Calculated properties

Compound; Symmetry; observed; Theory; Volume [Å³/atom]
CuGe3; Cmmm; -; r2SCAN meta-GGA; 19.7
CaLa3Mg5; R-3; -; r2SCAN meta-GGA; 30.6
Zr7C2; P3; -; r2SCAN meta-GGA; 19.7
Mg6Sc7Ti5S24; P-3m1; -; r2SCAN meta-GGA; 20.8
MnTaNb2S6; P6_3/mcm; -; r2SCAN+rVV10; 18.1
BaRh2Si2; C2/c; -; r2SCAN meta-GGA; 20.8
Ca2PtGeP4; C2/c; -; r2SCAN meta-GGA; 21.3
Y3CuO5; P2_1/m; -; r2SCAN meta-GGA; 14.3
CuMnOSe; P63mc; -; r2SCAN+rVV10; 14.7
Mn4IrSi3N8; P-4; -; r2SCAN meta-GGA; 10.9
La2NiInO6; P21/m; -; r2SCAN+U; 12.8
Ca3Sn; Pm-3m; -; r2SCAN meta-GGA; 31.2
TiVN2; P4/nmm; -; r2SCAN meta-GGA; 9.3
Nb2HgZn2Al2Si2; Cmcm; -; r2SCAN meta-GGA; 16.2
WReFe2Pt4; P4/mmm; -; r2SCAN meta-GGA; 14.3
BaAlSn3; I4mm; -; r2SCAN meta-GGA; 29.8
W5Si2; I4/mmm; -; r2SCAN meta-GGA; 14.8
Sr3SnOS4; R3c; -; r2SCAN meta-GGA; 24.3
MgAl2Se4; I-4; -; r2SCAN meta-GGA; 25.6
ScHf2N; P3m1; -; r2SCAN meta-GGA; 16.9
MnFe3Al8; P4_2/mnm; -; GGA-PBEsol; 12.6
AuScO; P4/nmm; -; r2SCAN meta-GGA; 15.2
CuCrO2; R-3m; volume 10.91 Å³/atom (diffraction); r2SCAN+U; 10.9
Ba2MoN2; P6_3/m; -; r2SCAN meta-GGA; 23.2
Bi2PtO6; P63/mcm; -; r2SCAN+rVV10; 16.7
VPdSi; Pnma; -; r2SCAN meta-GGA; 14.2
Ta3Ni2Ga; P-3m1; -; r2SCAN meta-GGA; 14.8
Ni3Mo8N12; C2/m; -; r2SCAN meta-GGA; 10.6
Sr5O4; I4/m; -; r2SCAN meta-GGA; 20.2
Cs5KAsI3; P4/nmm; -; r2SCAN meta-GGA; 45.9
Hg3Bi2P4; Cm; -; r2SCAN+rVV10; 24.9
Sr5Ni6C4; C2/m; -; r2SCAN meta-GGA; 18.3